First-principles data

crystal & space group & system & method & remark & calculated E$_{gap}$ [eV] & measured \\
\hline
NbZr$_{4}$C$_{5}$ & I4/m, tetragonal & - & GGA-PBEsol & - & 0.00 & - \\
ordered Mo$_{0.25}$W$_{0.75}$Te$_{2}$ & P$\bar{1}$, triclinic & - & HSE06+D3(BJ) & - & 0.00 & - \\
fcc Ru & - & +0.5% biaxial strain in the (111) plane & GGA-PBEsol & - & 0.00 & unstrained Ru (P63/mmc): band gap = 0 eV (a metal, no gap) \\
NiBa$_{4}$AsO$_{8}$ & Cmmm, orthorhombic & on the lattice of Ba4NiSbO8 & r2SCAN meta-GGA & - & 0.27 & - \\
CoGd$_{6}$Te$_{2}$ & P$\bar{6}$2m, hexagonal & -1% uniaxial strain along [0001] & GGA-PBEsol & - & 0.00 & - \\
Ta4Nb3W & P4/mmm & - & PBEsol+DMFT & - & 0.00 & - \\
CoPt$_{2}$PdGe$_{2}$ & P$\bar{6}$m2, hexagonal & - & r2SCAN meta-GGA & - & 0.00 & - \\
Ni$_{2}$PdCo$_{3}$Fe$_{2}$ & Cmmm, orthorhombic & - & HISS & - & 0.00 & - \\
ordered Si$_{0.5}$Sn$_{0.5}$ & Cm, monoclinic & - & r2SCAN meta-GGA & - & 0.00 & - \\
PdFeSb & P4/nmm, tetragonal & spins 90° spiral & HSE12 & - & 0.00 & - \\
ordered AlAs$_{0.4}$Sb$_{0.6}$ & R3m, rhombohedral & - & r2SCAN+D3(BJ) & - & 0.82 & - \\
Co5Al & P-62m & -2% biaxial strain in the (0001) plane & GGA-PBEsol & - & 0.00 & - \\
MoWO6 & P4mm & -3% biaxial strain in the (001) plane & GGA-PBEsol & doubtful: the gap is so narrow that the bands may be crossed or inverted & 0.08 & - \\
Ni$_{2}$WSi$_{3}$ & Pmc2$_{1}$, orthorhombic & - & optB88-vdW & - & 0.00 & - \\
ordered Pb$_{3}$Sn$_{2}$Se$_{2}$Te$_{0.5}$S$_{2.5}$ & Pm, monoclinic & - & r2SCAN meta-GGA & - & 0.51 & - \\
ordered W$_{0.5}$Mo$_{0.5}$S$_{2}$ & Amm2, orthorhombic & - & PBEsol+DMFT & - & 1.05 & W0.5Mo0.5S2 (alloy, P63/mmc): band gap = 1.4 eV (photoluminescence at ambient conditions) \\